Simulation summary

formula & symmetry & case & theory & remark & result & measured \\
\hline
Y$_{2}$AlAg intermetallic & #225 & - & GGA-PBEsol & - & mean density of states in a window of roughly ±0.2 eV centred on E$_{F}$ 0.874 states/eV per atom; avg. Fermi velocity v$_{F}$ 2.579 10⁵ m/s; free-carrier plasma energy averaged over all directions 2.871 eV; ρ × λ (directional average) 18.28 10⁻¹⁶ Ω m² & - \\
HfZr$_{2}$Se$_{3}$Te$_{3}$ & #156 & - & HSE06+D3(BJ) & - & mean density of states in a window of roughly ±0.2 eV centred on E$_{F}$ 0.152 states/eV per atom; shear modulus (VRH average) 29.88 GPa; Young's modulus (Voigt–Reuss–Hill average) 71.27 GPa; elastic constant C$_{11}$ 100.1 GPa; elastic constant C$_{12}$ 17.44 GPa; elastic constant C$_{13}$ 14.19 GPa & - \\
ScZr2Al & P4/mmm & - & optPBE-vdW & - & mean density of states in a window of roughly ±0.2 eV centred on E$_{F}$ 1.007 states/eV per atom & - \\
NbFe$_{2}$In intermetallic & #225 & +2% biaxial strain in the (110) plane, other dimensions held & GGA-PBEsol & - & mean density of states in a window of roughly ±0.2 eV centred on E$_{F}$ 0.359 states/eV per atom; avg. Fermi velocity v$_{F}$ 1.611 10⁵ m/s; strain energy E$_{s}$ 16.12 meV per atom; mean in-plane normal stress in the tension-positive convention 8.815 GPa & - \\
V$_{2}$RhGa intermetallic & #123 & - & r2SCAN meta-GGA & - & mean density of states in a window of roughly ±0.2 eV centred on E$_{F}$ 0.994 states/eV per atom; free-carrier plasma energy averaged over all directions 5.583 eV; in-plane Drude plasma frequency 5.948 eV; Drude plasma energy ħω_p along the c axis 4.769 eV; ρ × λ (directional average) 6.488 10⁻¹⁶ Ω m²; ρλ perpendicular to the c-axis 5.633 10⁻¹⁶ Ω m² & - \\
MoPtNi$_{2}$ intermetallic & #139 & - & HISS & - & mean density of states in a window of roughly ±0.2 eV centred on E$_{F}$ 0.449 states/eV per atom; avg. Fermi velocity v$_{F}$ 5.863 10⁵ m/s & - \\
YAgAu$_{2}$ intermetallic & #123 & on the lattice of YRhAu2 & GGA-PBEsol & - & mean density of states in a window of roughly ±0.2 eV centred on E$_{F}$ 0.643 states/eV per atom; avg. Fermi velocity v$_{F}$ 5.251 10⁵ m/s & - \\
Zr2PdAg3In2 & P-4m2 & - & WC & - & mean density of states in a window of roughly ±0.2 eV centred on E$_{F}$ 0.280 states/eV per atom & - \\
Ti$_{2}$AlC (titanium aluminum carbide) & #166 & -1% biaxial strain in the (11-20) plane & GGA-PBEsol & - & mean density of states in a window of roughly ±0.2 eV centred on E$_{F}$ 0.364 states/eV per atom; avg. Fermi velocity v$_{F}$ 3.967 10⁵ m/s; strain energy E$_{s}$ 2.894 meV per atom; mean in-plane normal stress in the tension-positive convention -3.417 GPa & - \\
CuTi2As3 & P-4m2 & - & HSE06 hybrid DFT & - & mean density of states in a window of roughly ±0.2 eV centred on E$_{F}$ 0.325 states/eV per atom & - \\
YZrP$_{2}$ (yttrium zirconium phosphide) & #166 & - & r2SCAN+SOC & - & mean density of states in a window of roughly ±0.2 eV centred on E$_{F}$ 0.374 states/eV per atom; avg. Fermi velocity v$_{F}$ 6.503 10⁵ m/s & - \\
Cu2Sb-type MnAlGe & P4/nmm & -1% biaxial strain in the (110) plane & rev-vdW-DF2 & - & mean density of states in a window of roughly ±0.2 eV centred on E$_{F}$ 0.605 states/eV per atom; spin polarization near the Fermi level -53.45 %; largest on-site spin moment 1.747 μ_B; strain energy E$_{s}$ 2.805 meV per atom; mean in-plane normal stress in the tension-positive convention -2.896 GPa & unstrained MnAlGe (P4/nmm): ordered moment 1.4 μB (powder, for Mn, neutron diffraction) \\
Nb2WMo & Cmm2 & - & MS-PBEl & - & mean density of states in a window of roughly ±0.2 eV centred on E$_{F}$ 0.642 states/eV per atom; avg. Fermi velocity v$_{F}$ 6.257 10⁵ m/s & - \\
Ni$_{5}$ZnSe (nickel zinc selenide) & #123 & - & r2SCAN meta-GGA & doubtful: the average over energy may be far from the value at the Fermi level itself, and can even change the other way & mean density of states in a window of roughly ±0.2 eV centred on E$_{F}$ 0.455 states/eV per atom & - \\
V$_{2}$Pd intermetallic & #69 & - & rSCAN & - & mean density of states in a window of roughly ±0.2 eV centred on E$_{F}$ 0.984 states/eV per atom; avg. Fermi velocity v$_{F}$ 3.259 10⁵ m/s & - \\
Ru$_{2}$IrNi$_{2}$Al$_{5}$ intermetallic & #99 & -1.5% uniaxial strain along [100] & SCAN & - & mean density of states in a window of roughly ±0.2 eV centred on E$_{F}$ 0.385 states/eV per atom & - \\